DFT results

- hcp Sc (P6$_{3}$/mmc): revPBE elastic constant C33 78.5 GPa, elastic constant C44 33.6 GPa, elastic constant C66 28.9 GPa [measured: C33 = 107 GPa (hcp, 300 K), C44 = 27.2 GPa (α, close-packed hexagonal, single crystal, 300 K), C66 = 26.8 GPa (hcp, single crystal, 298 K)]
- LaOs2 (P63/mmc): optB88-vdW lattice constant a 5.377 Å, lattice constant c 9.309 Å [measured: a = 5.419, c = 9.083 Å (MgZn2 type (C14))]
- corundum-type Mg$_{4}$Nb$_{2}$O$_{9}$: RPBE volume 11.4 Å³ per atom [measured: volume = 10.79 Å³/atom (diffraction)]
- rhombohedral Sm: AM05 (remark: 4f moments left out) spin moment of Sm 0.00 μB [measured: ordered moment = 0.1 μB (rhombohedral, for Sm)]
- A-type Ce$_{2}$O$_{3}$: PBE+D3 spin moment of Ce 0.80 μB
- Ba$_{4}$Cu$_{3}$Ge$_{20}$ (Pm-3n): revTPSS volume 22.2 Å³ per atom [measured: volume = 22.53 Å³/atom (diffraction)]
- FeB-type LaSi: PBEsol lattice constant a 8.358 Å, lattice constant b 3.963 Å, lattice constant c 5.982 Å [measured: a = 8.392, b = 3.999, c = 6.062 Å (X-ray diffraction, on the paper's own axes)]
- PbFeO(BO$_{3}$) (Pnma): LDA elastic constant C33 213 GPa, elastic constant C44 101 GPa, elastic constant C66 64.9 GPa
- La$_{4}$InSbS$_{9}$ (P4$_{1}$2$_{1}$2), on the r2SCAN structure: HISS calculated band gap 3.61 eV [measured: optical gap = 2.07 eV]
- alpha′-NaV$_{2}$O$_{5}$: PBE+D3 formation energy -2.35 eV per atom
- SrIn2As2 (P63/mmc): PBE formation energy -0.62 eV per atom
- chalcopyrite CdSiAs2 (I-42d): r2SCAN0 (remark: of the electrons alone, at long wavelengths) refractive index 3.10, birefringence 0.0247
- paraelectric SbSI (Pnma), on the r2SCAN+rVV10 structure: DD-RSH-CAM with spin-orbit coupling calculated least direct gap 2.29 eV [measured: smallest direct gap = 1.88 eV (paraelectric, along c, 298 K, E parallel to c, absorption edge)]
- rock-salt EuS (Fm-3m): HSE06 formation energy -2.32 eV per atom [measured: formation enthalpy = -106.7 kcal/mol, or -2.313 eV/atom (298 K)]
- SrAuSi$_{3}$ (I4mm): r2SCANh lattice constant a 4.404 Å, lattice constant c 9.964 Å [measured: a = 4.409, c = 9.947 Å]
- orthoferrite YbFeO$_{3}$: PBE+D3 spin moment of Yb 0.55 μB, spin moment of Fe 2.49 μB